First-principles data

Formula, Symmetry, System, Method, Remark, Result, expt.
tetragonal CuHg2AlSe4, I-42m, -, PET-OMat-S (machine-learned potential), -, shear modulus (Hill average) 19.27 GPa; Young's modulus (Hill average) 51.29 GPa; elastic constant C11 65.30 GPa; elastic constant C12 41.09 GPa; elastic constant C13 43.74 GPa; elastic constant C33 68.47 GPa, -
orthorhombic MgZnGa2Al2O8, Imm2, -0.5% biaxial strain in the (001) plane, hybrid DFT (HSE06), -, lattice constant a 5.738 Å; lattice constant b 5.818 Å; lattice constant c 8.281 Å; density 4.938 g/cm³; mean distance to the nearest neighbour 1.933 Å; shortest distance from Mg to its first shell of neighbours 1.948 Å, -
orthorhombic Co3Pd2Ni, Imma, -, PET-OMat-S (machine-learned potential), doubtful: it relaxed to a cell whose proportions differ from the given one's by over 8%, volume 12.5 Å³ per atom, -
rhombohedral BaGa2PbO6, R-3, -, DFT-PBEsol, -, formation energy -1.84 eV per atom, -
Na2ScAsSe2S2, P2/m, on the lattice of Na2ScSbSe2S2, CAM-B3LYP, -, calculated band gap 4.13 eV, -
orthorhombic HgCl2, Pnma, +4.5% biaxial strain in the (100) plane, evGW0@r²SCAN, -, calculated band gap 6.13 eV, "unstrained HgCl2 (Pnma): optical gap = 4.45 eV (300 K, optical absorption edge)"
Sc4IrCoAu2, R-3m, -, vdW-DF2, doubtful: it includes the strain energy of another functional's geometry, formation energy -0.70 eV per atom, -
rhombohedral Sc4PtNi2Al, R-3m, "-1.5% biaxial strain in the (0001) plane, other dimensions held", hybrid DFT (HSE06), -, calculated band gap 0.00 eV, -
orthorhombic Mn5Ni6Si, Immm, -, MACE-MPA-0 (machine-learned potential), -, volume 12.3 Å³ per atom, -
KTP-type RbTiPO5, -, at 5 GPa, DFT-PBEsol, -, lattice constant a 12.72 Å; lattice constant b 6.389 Å; lattice constant c 10.40 Å; density 3.841 g/cm³; mean distance to the nearest neighbour 1.747 Å; shortest distance from P to its first shell of neighbours 1.528 Å, "RbTiPO5 (orthorhombic, Pna21) at ambient pressure: density = 3.6 g/cm³ (single crystal); RbTiPO5 (Pna21): a = 12.963, b = 6.503, c = 10.562 Å (293 K, diffraction, on the paper's own axes)"
cubic Li3AsO4, P-43n, -1.5% biaxial strain in the (001) plane, HSE06+BSE, -, binding energy of the lowest direct exciton 1.024 eV; reflectance at 589 nm 7.943 %; refractive index at 589 nm 1.785, -
tetragonal CuFeBi, P4/nmm, +0.8% uniaxial strain along [001], hybrid DFT (HSE06), -, calculated band gap 0.00 eV, -